First-principles data

| crystal | space group | case | method | remark | result | experiment |
|---|---|---|---|---|---|---|
| KNaZn3O4 | Cm | - | HSE06 hybrid DFT | - | calculated smallest direct gap 2.830 eV | - |
| K2NiF4-type rubidium tetrafluorozincate | - | - | DD-PBE0 | - | calculated smallest direct gap 10.72 eV | - |
| BaCaZr2O6 | P4/mmm | - | v2-sregTM | - | calculated smallest direct gap 3.476 eV | - |
| CaMg5As4 | No. 164 | +2% isotropic strain within the (0001) plane | HSEsol | - | calculated smallest direct gap 1.593 eV | - |
| Ruddlesden–Popper K2SrTa2O7 | - | - | HSE06 hybrid DFT | - | calculated smallest direct gap 4.131 eV; hole mass (harmonic mean over directions) 1.900 m_e | - |
| iron disilicide (FeSi2) | No. 64 | -3% biaxial strain parallel to (010), zero out-of-plane strain | HSE06 hybrid DFT | - | calculated smallest direct gap 1.931 eV; hole mass (harmonic mean over directions) 0.289 m_e; energy relative to the unstrained cell 35.41 meV/atom; mean in-plane stress, positive in tension -16.88 GPa | unstrained FeSi2 (Cmce): hole mass 0.9 m_e (multi-band fit to Udono's measured conductivity); unstrained FeSi2 (beta-FeSi2, Cmce): smallest direct gap 0.89 eV (single crystal, 80 K, photoconductivity) |
| cadmium iodide (CdI2) | - | atomically thin sheet | HSE06@PBE | - | calculated smallest direct gap 3.564 eV | - |
| C3Se8 | P-1 | at 1 GPa | TASK | - | calculated smallest direct gap 1.648 eV | - |
| In3AlP3As | No. 156 | - | r²SCAN+D4 | - | calculated smallest direct gap 1.122 eV | - |
| In5AlP4Sb2 | No. 25 | - | r2SCAN meta-GGA | - | calculated smallest direct gap 0.443 eV | - |
| coesite (SiO2) | C2/c | -1% biaxial strain in the (100) plane | GW (G₀W₀@r²SCAN) | - | calculated smallest direct gap 9.354 eV; median energy of the optical transitions 17.16 eV | unstrained SiO2 (P42/mnm): optical gap 8.75 eV (single crystal, 290 K, optical absorption threshold) |
| Zn4SSePo2 | No. 121 | - | TM | - | calculated smallest direct gap 0.240 eV | - |
| ScAgSe2 | P-3m1 | +1.5% biaxial strain in the (10-10) plane | HSE06 hybrid DFT | - | calculated smallest direct gap 2.300 eV; hole mass (harmonic mean over directions) 0.295 m_e; energy relative to the unstrained cell 2.935 meV/atom; mean in-plane stress, positive in tension 1.397 GPa | - |
| Li2O | P42/mnm | - | HSE06 hybrid DFT | - | calculated smallest direct gap 5.187 eV | - |
| delafossite LaCuO2 | No. 166 | -0.8% isotropic strain within the (10-10) plane | HSE06 hybrid DFT | - | calculated smallest direct gap 3.933 eV; energy relative to the unstrained cell 1.472 meV/atom; mean in-plane stress, positive in tension -1.635 GPa | - |
| BaCr2O5 | No. 59 | ε_[001] = +1.5%, uniaxial | DFT (PBEsol) | - | calculated smallest direct gap 0.247 eV | - |
| ScAl2CNO | No. 166 | - | DFT-LDA | doubtful: the gap is so narrow that the bands may be crossed or inverted | calculated smallest direct gap 0.655 eV | - |
| copper germanium sulfide (Cu2GeS3) | No. 44 | 5 GPa | r2SCAN meta-GGA | doubtful: the gap is so narrow that the bands may be crossed or inverted | calculated smallest direct gap 0.179 eV | Cu2GeS3 (Cc) at ambient pressure: band gap 1.59 eV (exciton photoluminescence) |
| GaBPAs | Pmm2 | - | LDA (VWN) | doubtful: the gap is so narrow that the bands may be crossed or inverted | calculated smallest direct gap 0.333 eV | - |
| CaPdO3 | No. 194 | 4 GPa | HSE06 hybrid DFT | - | calculated smallest direct gap 3.433 eV; hole mass (harmonic mean over directions) 2.064 m_e | - |
| LuCl3 | P63/m | - | LMBJ | - | calculated smallest direct gap 5.452 eV | - |
| C17H22B10 | No. 2 | - | r²SCAN+D3(BJ)-ATM | - | calculated smallest direct gap 2.211 eV | - |
| BiAs3Te6 | No. 11 | - | HSE06 hybrid DFT | - | calculated smallest direct gap 0.912 eV | - |
| CuBiO2 | P21/m | - | WC | - | calculated smallest direct gap 1.133 eV | - |
| C5H4N2O2 | No. 11 | - | HSE12s | - | calculated smallest direct gap 4.594 eV | - |
| KCO2H | No. 63 | - | HSE06 hybrid DFT | - | calculated smallest direct gap 6.197 eV; median energy of the optical transitions 14.73 eV | - |
| Ga2PSb | Pmc21 | on the lattice of Al2PSb | HLE17 | - | calculated smallest direct gap 0.333 eV | - |
| C3H9Br2IS | No. 15 | 4 GPa | DFT (PBEsol) | - | calculated smallest direct gap 2.201 eV | - |
| C4Br4S3 | P-1 | at 3 GPa | TASK | - | calculated smallest direct gap 1.891 eV | - |
| La2GeBr2 | No. 164 | - | GW (G₀W₀@HSE06) | - | calculated smallest direct gap 0.945 eV | - |
| Ca2HfGeO6 | No. 87 | - | r²SCANh | - | calculated smallest direct gap 5.966 eV; median energy of the optical transitions 10.68 eV | - |
| Bi2YS4Cl | No. 12 | in the Bi2InS4Cl lattice | vdW-DF3-opt1 | - | calculated smallest direct gap 1.822 eV | - |